DFT results

When Pd3Cu3In2 (space group Pmm2) is calculated with LDA (remark: doubtful: it includes the strain energy of another functional's geometry), the energy of formation is -0.3 eV/atom. When a N-on-O substitution in Na3SbO3 (space group I-43m) (substituted fraction x = 1/12) is calculated with GGA-PBEsol, the substitution energy is 4.9 eV. We ran PBE+D3(BJ) on a neutral Hf vacancy defect in HfPtS2Se2 (space group Pm) (24 atoms per supercell) and found that its calculated widest gap near the Fermi level is 0.323 eV and its calculated gap between filled and empty levels is 0.000 eV. We ran LDA on the (11-20) surface of HgGeSb2 (space group R3m) (t_film = 4.5 Å) and found that its calculated smallest direct gap is 0.555 eV. Measurements on undoped CdAl2S4 (I-4) find a band gap of 3.94 eV (single crystal, 85 K, transmittance and reflectance). We ran HSE on an As-on-S substitution in spinel CdAl2S4 (space group Fd-3m) (doped with 6.25% arsenic) and found that its calculated widest gap near the Fermi level is 1.659 eV, its calculated gap between filled and empty levels is 0.000 eV and its largest spin moment on one atom is 0.308 μB. When NiAgIn3 (space group P3m1) is calculated with GGA-PBE, the lattice constant a is 4.647 Å, the lattice constant c is 5.545 Å, the density is 8.181 g/cm³, the mean distance to the nearest neighbour is 2.743 Å and the shortest distance between two atoms is 2.715 Å. When Cu2InGaO4 (space group P-3m1) is calculated with HSE, the calculated band gap is 1.8 eV. When Ti2CN (space group R-3m) is calculated with GGA-PBEsol, the density of states within about 0.2 eV of the Fermi level is 0.321 states/eV per atom and the mean Fermi velocity is 6.170 10⁵ m/s.